{"compound": "trigonal BaSi2", "space_group": "P-3m1, trigonal", "method": "DFT (PBEsol)", "remark": "without LO-TO splitting", "highest phonon wavenumber at q = 0 (without LO–TO splitting) [cm^-1]": 415, "experiment": "BaSi2 (orthorhombic, Pnma): highest zone-centre phonon = 486 cm⁻¹ (film, Raman microscopy)"}
{"compound": "α-AgGaO2", "system": "sheared by +4.5% between the [11-20] and [0001] axes", "method": "PET-OMAD-S+D3(BJ) (machine-learned potential)", "lowest optical phonon frequency at Γ (imaginary shown as negative) [cm^-1]": 73.95}
{"compound": "orthorhombic InNbO4", "space_group": "Cmmm, orthorhombic", "method": "DFT (PBEsol)", "incompressibility [GPa]": 185, "experiment": "InNbO4 (P2/c): bulk modulus = 179 GPa (powder, synchrotron X-ray diffraction under pressure)"}
{"compound": "trigonal K2Mg2Si2O7", "space_group": "P-31m, trigonal", "method": "PBE0", "computed smallest direct gap [eV]": 7.814}